VPtKO₄ [P4₂/mnm]
functional: r²SCAN+rVV10
calculated least direct gap: 2.40 eV

SnGa₂O₄ [Ama2]
functional: HSE06
calculated least direct gap: 4.22 eV
calculated band gap with spin-orbit coupling: 4.15 eV

MgS (magnesium sulfide) [R3m]
functional: r2SCAN
calculated least direct gap: 4.15 eV

TiULu₂O₈ [I4̄]
functional: HSE06
calculated least direct gap: 3.85 eV
density: 8.86 g/cm³
energy above competing phases: 37 meV/atom

MgTe (magnesium telluride) [P3m1]
functional: HSE06
calculated least direct gap: 3.12 eV
calculated band gap with spin-orbit coupling: 2.90 eV
measured: MgTe (F-43m): band gap 3.5 eV (quoted in the Experimental column of Table 1); MgTe (phase not stated): band gap 3.49 eV

Ta₃LaO₉ [Pnma]
functional: HSE06
calculated least direct gap: 4.34 eV
calculated band gap with spin-orbit coupling: 4.31 eV
measured: Ta3LaO9 (perovskite): band gap 3.87 eV

TaLaCa₂O₆ [Pc]
functional: HSE06
calculated least direct gap: 5.97 eV
calculated band gap with spin-orbit coupling: 5.76 eV
density: 6.04 g/cm³
energy above competing phases: -10 meV/atom

GaZn₂PN₄ [I4̄]
functional: HSE06
calculated least direct gap: 4.41 eV

Bi₂LiNaSe₄ [P2/m]
functional: HSE06
calculated least direct gap: 1.69 eV

Sr2Al(PO4)(OH)4 [I-4]
functional: HSE06
calculated least direct gap: 6.89 eV

RhCrO₃ [R3̄]
functional: HSE06
calculated least direct gap: 3.55 eV
density: 6.71 g/cm³
energy above competing phases: 26 meV/atom

CuLiCs₂Te₂ [Ibam]
functional: HSE06
calculated least direct gap: 2.19 eV
calculated band gap with spin-orbit coupling: 1.88 eV

LaS₂H₂Cl [P2₁/m]
functional: HSE06
calculated least direct gap: 3.73 eV

Ir₈Sc₇Na₁₅O₃₀ [C2/m]
functional: HSE06
calculated least direct gap: 3.56 eV
calculated band gap with spin-orbit coupling: 3.50 eV
density: 6.62 g/cm³
energy above competing phases: 6 meV/atom

ZrPbO₄ [P2/c]
functional: r²SCANh
calculated least direct gap: 3.38 eV
density: 7.73 g/cm³
energy above competing phases: 34 meV/atom

Ga₅Hg₄KS₁₂ [P1]
functional: r2SCAN
calculated least direct gap: 1.75 eV